First-principles data

Crystal, Space group, System, Functional, Remark, Average volume per atom [Å^3/atom], measured
Bi₂Te, "P4/nmm, no. 129", under 2 GPa pressure, PBE+D3(BJ), -, 28.8, -
TiMoS₂Te₂, "P6̄m2, no. 187", (0001)-plane biaxial strain: +1.5%, LDA, -, 21.0, -
ordered AlP₀.₂₅As₀.₃₇₅Sb₀.₃₇₅, "P3m1, no. 156", +2.4% uniaxial strain parallel to [0001], r2SCAN, -, 25.0, -
KBi₂, "Fd3̄m, no. 227", (001)-plane biaxial strain: +2.4%, PBE+D3(BJ), "doubtful: the k-mesh, or the interpolation on it, may be too coarse", 35.7, -
PtCu₅Al₂, "R3̄m, no. 166", -, rev-vdW-DF2, -, 13.0, -
CuMnSb, "I4̄m2, no. 119", -, PBEsol, -, 17.8, -
Mg₅ZnO₆, "P31m, no. 157", under 15 GPa pressure, rigid-ion Morse (force field), -, 10.3, -
PbSi₅C₆, "P3m1, no. 156", (0001)-plane biaxial strain: -1.2%, LDA, -, 10.9, -
Al3B5N8, Pmm2, -, rev-vdW-DF2, -, 10.7, -
Zn₂Al₂S₅, "P3̄m1, no. 164", -, LDA, -, 16.6, -
Hg2STe, P3m1, -, revPBE+D3, -, 29.9, -
YBaCuFeO₅, "P4mm, no. 99", +1.5% uniaxial strain parallel to [001], MACE-MPA-0 (machine-learned potential), doubtful: it relaxed to a cell whose proportions differ from the given one's by over 8%, 13.9, -
L12 NbZn₃, -, -, PET-OMat-S (machine-learned potential), -, 15.3, volume = 15.22 Å³/atom (diffraction)
zinc-blende cadmium(II) sulfide, "F4̄3m, no. 216", -, PET-OMat-S (machine-learned potential), -, 26.1, volume = 24.81 Å³/atom (diffraction)
GeSi₂N₄, "Pm, no. 6", +1% uniaxial strain parallel to [010], GFN1-xTB (tight binding), -, 11.9, -
Na₆SbBi, "P6̄m2, no. 187", +2% uniaxial strain parallel to [0001], LDA, -, 28.6, -